Computed values

Within r²SCAN, Fe13Co3 (P4/mmm) is found to have a formation energy per atom of -0.10 eV per atom. Within r2SCAN+rVV10, VS3 (P21/m) is found to have a sliding energy barrier of 1.80 meV/Å² and a sliding energy barrier (higher value if there are two interlayer gaps) of 1.80 meV/Å². Na4Lu3In(P2S6)4 (R3) was studied in r2SCAN+rVV10, where its ρ_calc equals 3.22 g cm⁻³, its energy above the lowest-energy combination of other phases equals 14 meV/atom and its atomization energy per atom equals 4.01 eV per atom. Within r²SCAN, a (100) slab of CaCdO2 (I41/amd) is found to have an ionisation energy of 4.58 eV. Within HSE06, GeP2S6 (R3) is found to have a theoretical VBM–CBM gap of 1.79 eV. Within G₀W₀@r2SCAN, before the exciton, Dy4O5S (P2/m) (remark: 4f levels left out) is found to have a one-shot GW bandgap before subtracting the exciton binding energy of 4.02 eV. Within r2SCAN+rVV10, La5Cu3GaSi4BrF (R3m) is found to have a shear elastic modulus of 35 GPa and a Young modulus of 91 GPa. Within r²SCAN, CsSc4RuS4 (R-3m) is found to have a ρ_calc of 4.30 g cm⁻³, an energy above the lowest-energy combination of other phases of 137 meV/atom, an atomization energy per atom of 5.10 eV per atom and a DOS at EF of 0.41 per eV per atom. La4Pt6O19 (I23) was studied in r²SCAN, where its compression modulus equals 138 GPa. Within r²SCAN, PdAlO4 (Cmmm) is found to have a volume of 9.8 Å³/atom. Within r²SCAN, Y2RuAl (Fm-3m) is found to have a volume of 21.5 Å³/atom. Within r²SCAN, Mg2HfPd2 (I4/mmm) is found to have a theoretical VBM–CBM gap of 0.00 eV. Sc3V11C12 (C2/m) was studied in r²SCAN, where its formation energy per atom equals -0.57 eV per atom. KTaN2 (R3) was studied in HSE06, where its theoretical lowest direct bandgap equals 2.84 eV. In the lab, KTaN2 (Pbca) shows a band gap of 2.5 eV (powder, diffuse reflectance). Pt19Ag6Au5B4 (P1) was studied in r²SCAN, where its shear elastic modulus equals 36 GPa and its Young modulus equals 102 GPa. RbLi4AsI2 (P4/mmm) was studied in HISS, where its theoretical HISS band gap equals 2.62 eV and its offset of the lowest direct gap above the band gap calculated with HISS equals 0.38 eV.